| formula | symmetry | case | observed | theory | remark | result |
|---|---|---|---|---|---|---|
| MgCuO2 | Pmc2_1 | - | - | DFT (PBEsol) | - | mean atomic volume 11.6 Å^3/atom |
| BVO4 | I-4 | at 2 GPa | - | r2SCAN meta-GGA | - | a-axis lattice constant 4.596 angstrom; c-axis length 7.216 angstrom; ρ 2.739 g/cm3; mean nearest-neighbor separation 1.502 angstrom; shortest V–neighbor distance in the first coordination shell 1.707 angstrom; longest V–X distance (X = first-shell neighbor) 1.707 angstrom |
| ZnHgTe2 | P-4m2 | ε_biax = +1.5% in the (001) plane, all other strains zero | - | Stillinger-Weber (force field) | - | strain-induced change in total energy 4.629 meV/atom; ⟨σ_∥⟩ (tension positive) 1.550 GPa |
| Ir5B4 | P6_3/mmc | - | - | DFT (PBEsol) | - | density of states within about 0.4 eV of the Fermi energy 0.395 states/eV per atom |
| Ge7Sn | Cm | - | - | PBE+D3 | - | mean atomic volume 25.4 Å^3/atom |
| Ta3NbSe10 | Pmm2 | - | - | SevenNet-0 (machine-learned potential) | - | minimum optical phonon frequency ω_min at the Γ point (imaginary modes negative) -28.74 cm-1 |
| YSc2In2N5 | R3m | R3m order with 12% unlike pairs | - | DFT-LDA | doubtful: it includes the strain energy of another functional's geometry | ΔH_f -1.32 eV per atom |
| ZnGaAlSe4 | I-4 | pressurized to 1 GPa | - | r2SCAN meta-GGA | - | static dielectric constant ε_0 8.9 |
| Hf3ZrO8 | I-42m | uniaxial [001] strain of -1% | - | PET-MAD-S 1.6 (machine-learned potential) | - | strain-induced change in total energy 1.040 meV/atom; uniaxial stress (tension positive) -3.095 GPa |
| magnesium germanium nitride | R3m | biaxial ε_∥ = +2%, (0001) plane | - | LAK | - | strain-induced change in total energy 10.15 meV/atom; ⟨σ_∥⟩ (tension positive) 6.476 GPa |
| rhenium trioxide | P6_322 | biaxial ε_∥ = +1.5%, (0001) plane | - | MACE-MPA-0 (machine-learned potential) | without LO-TO splitting | ω_max(Γ) 810 cm-1 |
| NbTiO4 | Pmn2_1 | - | - | r2SCAN meta-GGA | doubtful | density of states within about 0.4 eV of the Fermi energy 0.387 states/eV per atom |
| Li2TaNbO6 | R-3 | uniaxial [0001] strain of +1.5% | - | SevenNet-l3i5 (machine-learned potential) | - | strain-induced change in total energy 1.421 meV/atom; uniaxial stress (tension positive) 2.793 GPa |
| Na2ThF6 | P-62m | - | - | DFT (PBEsol) | - | mean atomic volume 13.1 Å^3/atom |
| SnZr2WSe8 | P3m1 | - | - | optB88-vdW | - | density of states within about 0.4 eV of the Fermi energy 0.283 states/eV per atom |
| B2 TiZn | Pm-3m | - | - | DFT (PBEsol) | doubtful | compression modulus 129 GPa |
| SnBrCl | P4/nmm | - | - | SevenNet-l3i5 (machine-learned potential) | - | ΔH_f -0.90 eV per atom |
| lead(II) selenide | P6_3/mmc | - | PbSe (rocksalt, Fm-3m): smallest direct gap = 0.29 eV (300 K, direct) | DFT (PBE) | - | calculated direct band gap 1.092 eV |
| CaMn2SbBi | P3m1 | +1.6% uniaxial strain along [11-20] | - | DFT (PBEsol) | doubtful | density of states within about 0.2 eV of the Fermi energy 0.308 states/eV per atom |
| HgBrI | P-4m2 | - | HgBrI (alloy, Cmc21): band gap = 2.7 eV (approximate absorption edge from UV-vis diffuse reflectance) | r2SCAN+D3(BJ) | - | calculated direct band gap 1.306 eV |
| Hf2CN | Cm | - | - | revTPSS | doubtful: it includes the strain energy of another functional's geometry | ΔH_f -1.56 eV per atom |
| GeCSi6 | Pm | - | - | revPBE | - | density of states within about 0.2 eV of the Fermi energy 0.078 states/eV per atom |
| K3TeF | Pm-3m | +2.4% biaxial strain in the (001) plane | - | DFT (PBE) | - | conduction-band effective mass 0.28 m_0 |
| Ag2TaNbO6 | R3 | - | - | DFT (PBEsol) | - | conduction-band effective mass 0.59 m_0 |